{"formula": "Mn1 Ni2(1 1 0) surface", "sg": "I4/mmm, no. 139", "case": "9.3 Å film", "xc": "GGA-PBE", "γ_surf [J/m^2]": 1.89}
{"formula": "beta-GaSe", "case": "two-dimensional crystal, 1 layer", "xc": "GLLB-SC", "theoretical direct gap E_g,dir [eV]": 3.417, "experiment": "bulk GaSe (P63/mmc): smallest direct gap = 1.97 eV (powder, diffuse reflectance)"}
{"formula": "hcp Ag(0001) surface", "sg": "P63/mmc, no. 194", "case": "7.1 Å film", "xc": "vdW-DF-C09", "γ_surf [J/m^2]": 1.33, "experiment": "Ag (Fm-3m): mean surface energy = 1.14 J/m²"}
{"formula": "Bi1 In1", "case": "(110)-cut slab, about 10 Å thick, with P for the outermost Bi", "xc": "HSE06", "theoretical direct gap E_g,dir [eV]": 0.286}
{"formula": "Al2 Ga2 O8 Si1(0 0 1) surface", "sg": "C2/m, no. 12", "case": "15.0 Å film", "xc": "GGA-PBEsol", "electron affinity (EA) [eV]": 5.13}
{"formula": "B20 MnSi", "sg": "P213", "case": "(001) surface, 6.7 Å film", "xc": "WC", "remark": "doubtful: it includes the strain energy of another functional's geometry", "γ_surf [J/m^2]": 2.40}
{"formula": "Bi4Te2Se", "sg": "R-3m", "xc": "GGA-PBE", "remark": "doubtful: the gap is so narrow that the bands may be crossed or inverted", "theoretical band-gap energy [eV]": 0.06}
{"formula": "C38-type MnAlGe", "xc": "GGA-PBE", "electronic DOS in a window of about ±0.2 eV centered on the Fermi energy [states/eV per atom]": 0.538, "degree of spin polarisation around E_F [%]": -33.27, "maximum local spin moment [μ_B]": 1.829, "experiment": "ordered moment = 1.4 μB (powder, for Mn, neutron diffraction)"}
{"formula": "Ge1 Pd1 Pt1 Si1(1 0 0) surface", "sg": "Pmn21, no. 31", "case": "5.4 Å film", "xc": "GGA-PBE", "remark": "doubtful: it includes the strain energy of another functional's geometry", "γ_surf [J/m^2]": 1.25}
{"formula": "Li2 N2 Sn1(11-20) surface", "sg": "P-3m1, no. 164", "case": "6.5 Å film", "xc": "PET-MAD-S 1.6 (machine-learned potential)", "γ_surf [J/m^2]": 1.47}
{"formula": "Mo1 S2 Se2 Ta1", "sg": "P-6m2, no. 187", "xc": "LDA", "electronic DOS in a window of about ±0.4 eV centered on the Fermi energy [states/eV per atom]": 0.375}
{"formula": "C1 N2 Nb1 W2", "sg": "P-6m2, no. 187", "xc": "rev-vdW-DF2", "electronic DOS in a window of about ±0.4 eV centered on the Fermi energy [states/eV per atom]": 0.273}
{"formula": "ordered Cd0.25Zn0.75S0.75Se0.25", "sg": "R3m, no. 160", "case": "bismuth on the cadmium site (BiCd), 1 in 4", "xc": "r²SCAN+rVV10", "theoretical largest gap near E_F [eV]": 1.504, "theoretical E_gap (HOMO-LUMO) [eV]": 0.332}
{"formula": "ordered Sn0.2Ge0.8", "sg": "C2/m, no. 12", "xc": "r²SCAN+D3(BJ)-ATM", "electronic DOS in a window of about ±0.4 eV centered on the Fermi energy [states/eV per atom]": 0.033}
{"formula": "Al1 Ga1 In1 N3", "sg": "P3m1, no. 156", "xc": "SCAN", "theoretical largest gap near E_F [eV]": 1.145, "theoretical E_gap (HOMO-LUMO) [eV]": 1.145}
{"formula": "C", "sg": "R-3m, no. 166", "xc": "r²SCAN+rVV10", "volume [A^3/atom]": 9.0, "experiment": "C (Fd-3m): volume = 5.67 Å³/atom (303 K, diffraction)"}
{"formula": "ZrPtSe4", "sg": "P-3m1", "case": "In substituting for Pt, 1 in 4", "xc": "PBE+D3(BJ)", "energy of substitution [eV]": 0.55}
{"formula": "zincblende CdS(1 1 0) surface", "sg": "F-43m, no. 216", "case": "6.3 Å film", "xc": "GGA-PBE", "electron affinity (EA) [eV]": 4.15, "experiment": "CdS (P63mc): electron affinity = 4.5 eV (approximate value)"}
{"formula": "ordered In0.5Ga0.5As0.5Sb0.5(11-20) surface", "sg": "R3m, no. 160", "case": "8.5 Å film", "xc": "PET-OMat-S (machine-learned potential)", "γ_surf [J/m^2]": 0.29}
{"formula": "Pb2ZrTiO6", "sg": "Amm2", "case": "(010) surface, 16.1 Å film", "xc": "GGA-PBE", "⟨d_NN⟩ [Å]": 2.029, "vertical distance between the film's topmost and bottommost nuclei [Å]": 15.61, "shortest interatomic distance [Å]": 1.745}
{"formula": "Pd1 Si2 Sr1 Zn1(1 0 0) surface", "sg": "I-4m2, no. 119", "case": "8.5 Å film", "xc": "PET-OMat-S (machine-learned potential)", "γ_surf [J/m^2]": 0.90}
{"formula": "Nb1 Si4 W1", "case": "(001)-cut slab, about 12 Å thick, with As for the outermost Si", "xc": "WC", "electronic DOS in a window of about ±0.2 eV centered on the Fermi energy [states/eV per atom]": 0.451}
{"formula": "Cs2 F1 O3 P1", "sg": "Pnma, no. 62", "xc": "GGA-PBEsol", "formation energy per atom [eV/atom]": -2.48}
{"formula": "Mo1 Si6 W2(1 1 0) surface", "sg": "Fmmm, no. 69", "case": "7.9 Å film", "xc": "GGA-PBE", "⟨d_NN⟩ [Å]": 2.475, "vertical distance between the film's topmost and bottommost nuclei [Å]": 7.421, "shortest interatomic distance [Å]": 2.356}
{"formula": "ordered WS0.5Se1.5", "sg": "P3m1, no. 156", "case": "vanadium on the tungsten site (next to 3 S and 3 Se), 1 in 8", "xc": "r²SCAN+D3(BJ)", "energy of substitution [eV]": -0.40}
{"formula": "Ge2 N4 Si1", "sg": "R3m, no. 160", "case": "chromium on the germanium site (CrGe) (4-fold site), 1 in 8", "xc": "GGA-PBEsol", "cell length a [Å]": 5.713, "c [Å]": 13.96, "⟨d_NN⟩ (dopant site, 4-fold coordination) [Å]": 1.858, "relative change in mean atomic volume [%]": 0.108}
{"formula": "ordered Cd0.5Hg0.5S0.5Te0.5", "sg": "Pmm2, no. 25", "xc": "GGA-PBE", "cell length a [Å]": 4.450, "unit-cell parameter b [Å]": 4.473, "c [Å]": 6.302}
{"formula": "Cs1 Eu1 Si4", "sg": "Pmmm, no. 47", "case": "aluminum on the silicon site (AlSi) (8-fold site), 1 in 16", "xc": "GGA-PBEsol", "cell length a [Å]": 3.914, "unit-cell parameter b [Å]": 4.256, "c [Å]": 9.578, "⟨d_NN⟩ (dopant site, 2-fold coordination) [Å]": 2.440, "relative change in mean atomic volume [%]": 0.726}
{"formula": "In1 N4 Sc2 Y1(0 1 0) surface", "sg": "C2/m, no. 12", "case": "8.2 Å film", "xc": "GGA-PBEsol", "γ_surf [J/m^2]": 2.37}
{"formula": "CuBi", "sg": "P63/mmc", "case": "Si substituting for Bi, 1 in 16", "xc": "GGA-PBEsol", "cell length a [Å]": 4.303, "c [Å]": 5.083, "⟨d_NN⟩ (dopant site, 6-fold coordination) [Å]": 2.540, "relative change in mean atomic volume [%]": -2.013}
{"formula": "GeSi2N4", "sg": "P21/m", "case": "(010) surface, 7.4 Å film", "xc": "HSE06@PBE", "electron affinity (EA) [eV]": 4.49}
{"formula": "Ca1 Cd2 La1", "case": "(110)-cut slab, about 11 Å thick, with Sc for the outermost Ca", "xc": "GGA-PBE", "workfunction [eV]": 2.69}